Simulation summary

At the DFT (PBE) level, rhombohedral perovskite CsGeBr3 (remark: without LO-TO splitting) shows a maximum zone-center phonon frequency (no LO-TO splitting) of 174 cm^-1. As measured, it has a highest zone-centre phonon of 160 cm⁻¹ (powder, unpolarised Raman).
According to DFT (PBEsol), Bi4NiCr3 (P-3m1) has a total magnetic moment per atom of 1.27 μ_B/atom.
At the r²SCAN+rVV10 level, Al6Te2Se3S (Cm) (remark: doubtful) shows an effective mass of electrons of 0.48 m_0.
According to DFT (PBE), KLaSn2O6 (P4/mmm) (+1% biaxial strain in the (110) plane) has an effective mass of electrons of 0.19 m_0.
At the optB86b-vdW level, SrNbSbS6 (P312) (remark: doubtful) shows a mean density of states in a window of roughly ±0.2 eV centred on E_F of 0.089 states/eV per atom.
According to DFT (PBEsol), TaVO5 (Pm) has a computed band gap E_g of 0.79 eV.
At the DFT (PBE) level, 10H-SiC (P3m1) (+3.6% uniaxial strain along [1-100], other dimensions held) shows an effective mass of electrons of 0.43 m_0. When unstrained SiC (alpha, wurtzite, P63mc) is measured, the electron mass is 0.6 m_e (300 K).
At the r²SCAN+rVV10 level, WCr3O12 (Pm) shows an effective mass of electrons of 1.87 m_0.